Simulation summary

Formula, Symmetry, Method, Bulk elastic modulus [GPa], measured
KTl2Bi3S6, "C2/m, no. 12", MACE-MPA-0 (machine-learned potential), 39, -
In4AlP2As3, "C2, no. 5", DFT-PBEsol, 64, -
FeCoTi2, "Fm-3m, no. 225", EAM (force field), 137, -
fcc Li, -, MACE-MPA-0 (machine-learned potential), 13, "Li (cubic, Im-3m): bulk modulus 12.13 GPa (298 K)"
FeCoNi, "C2/m, no. 12", PET-OMat-S (machine-learned potential), 169, "FeCoNi (alloy, Fm-3m): bulk modulus 177 GPa (from single-crystal sound velocities)"
AlGaS3, "R3c, no. 161", DFT-PBEsol, 101, -
HfMoN2, "P-6m2, no. 187", DFT-PBEsol, 263, -
Na2AlInSi4O12, C2, MACE-MPA-0 (machine-learned potential), 107, -
In4TeSSe2, Cm, PET-MAD-S 1.6+D3(BJ) (machine-learned potential), 28, -
HfZrTiN3, "Imm2, no. 44", PET-MAD-S 1.6 (machine-learned potential), 224, -
Cd4Mg2Zn2Se3Te5, "Pm, no. 6", PET-OMat-S (machine-learned potential), 39, -
Al, -, optB88-vdW, 66, "bulk modulus 76 GPa (fcc, 298 K, from elastic constants)"
ordered KCl0.6Br0.4, "C2/m, no. 12", DFT-PBE, 16, -
La2AgCuSi2, P-6m2, MACE-MPA-0 (machine-learned potential), 59, -
luzonite-type In0.25Ga0.75P, "P-43m, no. 215", PET-MAD-S 1.6+D3(BJ) (machine-learned potential), 78, -
InSbSeTe2, "R3m, no. 160", PET-MAD-S 1.6+D3(BJ) (machine-learned potential), 30, -